Gd1 Na1 Se2 (#166) (-2.4% isotropic strain within the (0001) plane) was studied in PET-OMat-S (machine-learned potential) (remark: without LO-TO splitting), where its highest zone-center phonon frequency equals 187 cm-1. B-type scandium oxide (#12) (-0.75% [001] uniaxial strain) was studied in DFT-PBEsol, where its volume equals 11 Å³/atom. In the lab, unstrained Sc2O3 (Ia-3) shows a volume of 11.80 Å³/atom (diffraction). Within DFT-PBEsol, Ag1 V5 (#65) is found to have a volume of 14 Å³/atom. WC-type vanadium nitride was studied in DFT-r2SCAN (remark: doubtful), where its phonon-limited resistivity at 300 K equals 20 μΩ cm. In the lab, VN (Fm-3m) shows a resistivity of 85 μΩ cm (295 K, handbook value). Within PET-OMat-S+D3(BJ) (machine-learned potential), Ga5 P2 Sb3 (#119) is found to have a bulk modulus of 60 GPa. Within vdW-DF3-opt1, Au2 Nb1 (#139) is found to have a lowest optical phonon at the zone centre (negative if imaginary) of 131.2 cm⁻¹. Ca1 In2 Mg2 N4 (#8) was studied in DFT-r2SCAN, where its lowest optical phonon at the zone centre (negative if imaginary) equals 78.14 cm⁻¹. In2 Rh1 (#140) was studied in DFT-r2SCAN (remark: doubtful), where its bulk modulus equals 108 GPa. Within DFT (LDA), VNi (P4/mmm) is found to have an elastic constant C13 of 178.2 GPa, an elastic constant C33 of 404.2 GPa, an elastic constant C44 of 153.4 GPa, a Poisson's ratio (Hill average) of 0.326, a longitudinal speed of sound in a polycrystal of 6.768 km/s and a transverse speed of sound in a polycrystal of 3.438 km/s. Rh3 V1 (#221) (+0.75% [111] uniaxial strain) was studied in DFT-PBEsol, where its lowest optical phonon at the zone centre (negative if imaginary) equals 119.9 cm⁻¹. Within PET-OMat-S+D3(BJ) (machine-learned potential), CaO (calcium oxide) (+3% [110] uniaxial strain, lateral dimensions fixed) (remark: without LO-TO splitting) is found to have a highest zone-center phonon frequency of 282 cm-1. Measurements on unstrained CaO (Fm-3m) find a highest zone-centre phonon of 311 cm⁻¹. Co3 Mn4 Ni1 (#229) was studied in DFT-r2SCAN, where its net magnetic moment equals 2.1 μB/atom. Within HSE12s, In2 Ni2 Te1 (#187) is found to have a largest spin moment on one atom of 0.766 μB. Co4HfTaSi4 (Cmmm) was studied in mBEEF, where its density of states within about 0.2 eV of the Fermi level equals 0.376 states/eV per atom. Within DFT-HSE06, LaAuO (P4/nmm) is found to have a computed band gap of 0.4 eV. La2 Sc1 Sn2 (#71) (in the La2ScGe2 lattice) was studied in optB86b-vdW, where its computed band gap equals 0.0 eV. Sc1 Zr3 (#25) (in the YZr3 lattice) was studied in sX-LDA, where its computed band gap equals 0.0 eV. Ba2 Br6 Sr1 (#189) was studied in vdW-DF3-opt1, where its lowest optical phonon at the zone centre (negative if imaginary) equals 53.10 cm⁻¹. Within DFT-r2SCAN, Pd1 Ru1 V6 (#200) is found to have a formation energy of -0.2 eV/atom. Within DFT-PBEsol, Ba1 Mg1 O2 (#129) is found to have a formation energy of -2.7 eV/atom. Within DFT-HSE06, Bi1 I1 O2 Zn1 (#107) is found to have a formation energy of -1.1 eV/atom. Within PET-OMat-S (machine-learned potential), Be1 S3 Te2 Zn4 (#160) is found to have an elastic constant C44 of 24.66 GPa, a Poisson's ratio (Hill average) of 0.300, a longitudinal speed of sound in a polycrystal of 4.471 km/s, a transverse speed of sound in a polycrystal of 2.391 km/s and an elastic Debye temperature of 281.2 K. Ga3 Ge2 Pd1 Sc3 (#189) was studied in DFT-PBEsol, where its bulk modulus equals 104 GPa. La4 O9 Sc2 (#156) was studied in DFT-PBEsol, where its volume equals 14 Å³/atom.